Simulation summary

- Gd3AlC [Pm-3m], -3.6% biaxial strain in the (001) plane: PBEsol calculated VBM–CBM gap 0.00 eV
- Au2Cd3 [P-3m1]: HSE03 D(E) averaged from about 0.2 eV below to about 0.2 eV above E_F 0.315 states/eV per atom
- Ba2LaNbO6 [I4/m]: revM11 calculated E_g (direct) 10.33 eV
- 3R-molybdenum(IV) selenide, +1.5% [1-100] uniaxial strain: LDA (remark: without LO-TO splitting) highest Γ-point phonon frequency 346 cm-1; vs experimental value: MoSe2 (bilayer, P63/mmc): highest zone-centre phonon = 354 cm⁻¹ (few layers, 2 layers, 4 K, near-resonant Raman)
- Zr3N4 [R-3m]: AM05 cell volume per atom 12.1 A^3/atom; vs experimental value: Zr3N4 (I-43d): volume = 10.94 Å³/atom (diffraction)
- tetragonal Sr4GeTe5 [I4/mmm]: r2SCAN electron effective mass m* 0.19 m0
- hexagonal NbNiAs [P-62m]: PBEsol lowest q = 0 optical phonon frequency ν_opt (minus sign if imaginary) 119.9 cm-1, ρ_ph(300 K) in the ab plane 68.38 micro-ohm cm, phonon contribution to the c-axis resistivity at 300 K 38.67 micro-ohm cm, electron-phonon interaction constant lambda 0.437, electron MFP at 300 K 3.492 nm
- triclinic Na2Au2Ba2TeSe3 [P1]: r2SCAN cell volume per atom 31.5 A^3/atom
- triclinic AgCuCdSnSeS3 [P1], (010) biaxial strain, ε = +3%: PBEsol E_strain 9.200 meV atom⁻¹, mean biaxial stress (tension positive) 2.128 GPa
- tetragonal Ba2Ag2SeTeF2 [P4mm], (100) biaxial strain, ε = +3%: HSE06 calculated VBM–CBM gap 1.91 eV
- monoclinic Li2SnGeSe3S [Cm], (100) biaxial strain, ε = -0.8%: PBE0 calculated E_g (direct) 3.090 eV
- rhombohedral ZrOHI [R-3m], under 2 GPa: HSE06+D3(BJ) calculated VBM–CBM gap 2.99 eV
- Ca3SeC3 [P-6m2], -2.25% uniaxial strain along [0001], other dimensions held: PBEsol calculated E_g (direct) 1.935 eV
- orthorhombic Ge7C [Amm2], (001) biaxial strain, ε = -0.8%: r2SCAN (remark: without LO-TO splitting) highest Γ-point phonon frequency 540 cm-1
- orthorhombic ZrTa3B4 [Pmm2]: PBEsol incompressibility 267 GPa
- WC-type NbN [P-6m2], at 5 GPa: HSE06 calculated VBM–CBM gap 0.00 eV; vs experimental value: NbN (phase not stated) at ambient pressure: band gap = 0 eV (a metal, no gap)
- trigonal MgHgSe2 [P3m1]: r2SCAN (remark: without LO-TO splitting) highest Γ-point phonon frequency 297 cm-1
- monoclinic CaTiSnO5 [C2/c]: HSE06 calculated VBM–CBM gap 3.87 eV
- tetragonal MgBeGe2P4 [I-4]: HSE06 calculated VBM–CBM gap 1.96 eV
- monoclinic NaAgAlF6 [C2]: HSE06 D(E) averaged from about 0.2 eV below to about 0.2 eV above E_F 0.552 states/eV per atom, G_H 14.48 GPa, E_Hill 37.84 GPa, Poisson's ratio (Voigt–Reuss–Hill average) 0.306, aggregate compressional wave velocity V_P 3.763 km s⁻¹, v_t (polycrystal) 1.988 km s⁻¹
- monoclinic InGaB2As3Sb [Cm]: PBEsol empirical-model Hv 7.109 GPa, aggregate compressional wave velocity V_P 5.005 km s⁻¹, v_t (polycrystal) 2.861 km s⁻¹, θ_D^el 349.0 K
- orthorhombic Ca2ThTe4 [Cmmm]: SevenNet-0 (machine-learned potential) incompressibility 25 GPa
- monoclinic HfZrSnS6 [Cm], (001) biaxial strain, ε = +2%: vdW-DF3-opt1 E_strain 7.962 meV atom⁻¹, mean biaxial stress (tension positive) 2.791 GPa
- tetragonal CsCl2 [I4/mmm], -0.5% [100] uniaxial strain: r2SCANh calculated VBM–CBM gap 3.29 eV
- tetragonal NbIrCo2 [P4/mmm], (110) biaxial strain, ε = +0.8%: PBEsol lowest q = 0 optical phonon frequency ν_opt (minus sign if imaginary) 145.3 cm-1, electron-phonon interaction constant lambda 0.239, electron MFP at 300 K 9.707 nm
- cubic MgPtTe [F-43m]: PBEsol lowest q = 0 optical phonon frequency ν_opt (minus sign if imaginary) 99.21 cm-1, electron-phonon interaction constant lambda 0.200, electron MFP at 300 K 13.31 nm
- tetragonal LiGeP2 [I-42d]: PBEsol D(E) averaged from about 0.2 eV below to about 0.2 eV above E_F 0.705 states/eV per atom
- NbRuBi [F-43m]: r2SCAN lowest q = 0 optical phonon frequency ν_opt (minus sign if imaginary) 161.3 cm-1, mean electronic dielectric constant ε_∞ 22.18, isotropic average of the lattice thermal conductivity tensor at 300 K 14.89 W/(m·K), mean phonon thermal conductivity κ_ph at 300 K, excluding phonon-isotope scattering 15.10 W/(m·K), direction-averaged n(0) 4.709, double refraction (n_e − n_o) 0.000
- rhombohedral GaInS2 [R3m]: r2SCAN electron effective mass m* 0.26 m0
- orthorhombic InGaAl3As5 [Imm2]: GFN1-xTB (tight binding) cell volume per atom 22.8 A^3/atom
- orthorhombic WRu2Cu [Ama2]: r2SCAN ρ_calc 13.73 g/cm^3, ⟨d_NN⟩ 2.588 Å, a-axis lattice constant 4.359 Å, b-axis length 9.467 Å, unit-cell parameter c 5.270 Å, avg. NN distance at the Cu site (12 neighbors) 2.670 Å
- monoclinic Al2InGa2As5 [Cm], (010) biaxial strain, ε = +2.4%: HSE06 calculated VBM–CBM gap 1.08 eV